First-principles data

## trigonal RuCoIrSi6 in P3m1
PET-OMat-S (machine-learned potential) results
remark: without LO-TO splitting
ω_max(Γ): 350 1/cm

## trigonal Te in P3121, -1% biaxial strain in the (0001) plane
PET-OMat-S (machine-learned potential) results
remark: without LO-TO splitting
ω_max(Γ): 133 1/cm
lab value: unstrained Te (crystalline tellurium (helical chains), P3121): highest zone-centre phonon 144 cm⁻¹ (Raman spectroscopy)